Simulation summary

crystal	symmetry	method	volume [Å³ per atom]	experiment
Ga1 Li1 S2	I4̄2d	MACE-MPA-0 (machine-learned potential)	20.6	Ga1 Li1 S2 (Pna21): volume 20.01 Å³/atom (diffraction)